DFT results

O₅Os₂ (space group C2/m) was studied in DFT-HSE06, where its calculated bandgap equals 0.00 eV.

2H-S₂Ta (under uniaxial strain of +3% in the [11-20] direction) was studied in rVV10 (remark: without LO-TO splitting), where its maximum zone-center phonon frequency (no LO-TO splitting) equals 382 cm⁻¹. Measurements on unstrained S2Ta (2H, P63/mmc) find a highest zone-centre phonon of 400 cm⁻¹ (Raman spectroscopy).

Within DFT-PBEsol, Hf₃Rh₂Ti (space group P4/mmm) is found to have a basal-plane ρλ of 9.733 10⁻¹⁶ Ω m², a (ρλ)_c of 25.05 10⁻¹⁶ Ω m², a ν_VRH of 0.334, a polycrystalline longitudinal elastic wave velocity vl of 4.375 km s⁻¹, an isotropic aggregate VS of 2.186 km s⁻¹ and a Debye temperature from elastic constants of 281.2 K.

Li2BeGeSe4 (space group I-4) was studied in PET-OMAD-S (machine-learned potential), where its elastic tensor component C44 equals 27.84 GPa, its ν_VRH equals 0.324, its polycrystalline longitudinal elastic wave velocity vl equals 3.914 km s⁻¹, its isotropic aggregate VS equals 1.996 km s⁻¹ and its Debye temperature from elastic constants equals 240.3 K.

RhW₃ (space group Immm) (lattice parameters set to W₃Ag values) was studied in r2SCAN+rVV10, where its calculated bandgap equals 0.00 eV.

Within rSCAN, Al₂Ba₂CuZn (space group P-6m2) is found to have an electronic DOS in a window of about ±0.2 eV centered on the Fermi energy of 0.919 states/eV per atom.

Ca₂LaO₆Ta (space group C2/m) was studied in MACE-MPA-0 (machine-learned potential), where its volume equals 14.6 Å³ per atom.

CF₃Hf₄ (space group Pm-3m) was studied in DFT-HSE06, where its lowest zone-center optical phonon frequency (negative if imaginary) equals -311.4 cm⁻¹.

NbO₆ScSr₂ (space group Fm-3m) was studied in N12, where its calculated bandgap equals 2.83 eV.

Within PET-OMAD-S (machine-learned potential), GaLi₂Mg (space group Fm-3m) is found to have a volume of 16.3 Å³ per atom.

Within PBEsol+D3, cinnabar (HgS) (+1.6% biaxial (11-20) strain at constant perpendicular cell length) is found to have a lowest zone-center optical phonon frequency (negative if imaginary) of 38.67 cm⁻¹.

Within WC, InNbO₄ (space group P2/c) is found to have a volume of 12.2 Å³ per atom. In experiments on it, the volume is 11.96 Å³/atom (diffraction).

B₃P₂Sb (space group P3m1) ((0001)-plane biaxial strain: +1.5%) was studied in DFT-r2SCAN, where its calculated bandgap equals 0.54 eV.

NiSi (space group P4/nmm) was studied in DFT-r2SCAN, where its lowest zone-center optical phonon frequency (negative if imaginary) equals 195.7 cm⁻¹.

Within DFT-HSE06, Ta2NbWMo2 (space group Cmmm) (remark: without LO-TO splitting) is found to have a maximum zone-center phonon frequency (no LO-TO splitting) of 249 cm⁻¹.

AsCdGePPb (space group P1) was studied in DFT-r2SCAN, where its electronic DOS in a window of about ±0.4 eV centered on the Fermi energy equals 0.100 states/eV per atom and its highest Gamma-point phonon wavenumber of the calculated cell equals 311.7 cm⁻¹.

PbGeSeTe (space group R3m) was studied in PET-MAD-S 1.6 (machine-learned potential), where its E_form equals -0.33 eV per atom.

Within DFT-HSE06, HgMn4S2Te3 (space group R3m) (remark: not the ground state) is found to have a calculated bandgap of 0.78 eV.

Within PET-OMat-S (machine-learned potential), Cd4MgZnSe5Te (space group Cm) (-2% biaxial strain in the (001) plane) is found to have a lowest zone-center optical phonon frequency (negative if imaginary) of 33.40 cm⁻¹.

GaP (space group P6₃/mmc) (under 2 GPa pressure) was studied in optB88-vdW, where its volume equals 17.4 Å³ per atom. Experiment gives GaP (F-43m) at ambient pressure a volume of 20.24 Å³/atom (diffraction).

BeSeTeZn (space group Pmc2₁) was studied in PET-MAD-S 1.6 (machine-learned potential), where its E_form equals -0.66 eV per atom.

HgPbS₂ (space group Pmn2₁) (under 1 GPa pressure) was studied in DFT-r2SCAN, where its cell parameter a equals 4.157 angstrom, its unit-cell edge length b equals 11.78 angstrom, its unit-cell parameter c equals 4.364 angstrom, its crystal density equals 7.338 g/cm3, its avg. NN distance rNN equals 2.577 angstrom and its average nearest-neighbor distance at the 3-coordinate Hg site equals 2.504 angstrom.

La6Sb3Se2S (space group C2/m) (+3% uniaxial strain along [010], other dimensions held) was studied in CHGNet 0.3.0 (machine-learned potential), where its E_strain equals 7.318 meV atom⁻¹ and its uniaxial stress (tension positive) equals 2.341 GPa.

Be3Zn3S4Te2 (space group P3m1) was studied in DFT-PBEsol, where its hole eff. mass (directional harmonic avg.) equals 0.358 mₑ, its shear modulus (VRH average) equals 39.42 GPa, its E_VRH equals 100.2 GPa, its elastic tensor component C11 equals 128.2 GPa and its elastic tensor component C12 equals 49.67 GPa.

AgCuInS₄Tl (space group I-4) (lattice parameters set to AgCuTlInSe₄ values) was studied in DFT-PBEsol (remark: without LO-TO splitting), where its maximum zone-center phonon frequency (no LO-TO splitting) equals 252 cm⁻¹.

Ag₂Al₃La (space group P6/mmm) was studied in DFT-HSE06, where its B0 equals 85 GPa.

Within DFT-r2SCAN, AlHO₃Sr₂ (space group I4mm) ((110)-plane biaxial strain: -1.5%) is found to have a calculated minimum direct band gap of 4.960 eV.

Within WC, MnMoF6 (space group R-3) is found to have a net spin moment of 0.88 μB per atom.

Al₄P₃Sb (space group Amm2) (under uniaxial strain of -2.4% in the [100] direction) was studied in DFT-r2SCAN, where its E_strain equals 5.162 meV atom⁻¹ and its uniaxial stress (tension positive) equals -3.081 GPa.

RuSn2 (space group I4/mcm) was studied in GAM, where its electronic DOS in a window of about ±0.4 eV centered on the Fermi energy equals 0.782 states/eV per atom.

CoNiSi₂Zr (space group I-4m2) was studied in HISS, where its electronic DOS in a window of about ±0.2 eV centered on the Fermi energy equals 0.225 states/eV per atom, its spin polarization near the Fermi level equals 15.95 % and its largest on-site spin moment equals 1.612 μB.

Sc2AuZnSi2 (space group P-6m2) was studied in WC, where its electronic DOS in a window of about ±0.2 eV centered on the Fermi energy equals 0.558 states/eV per atom.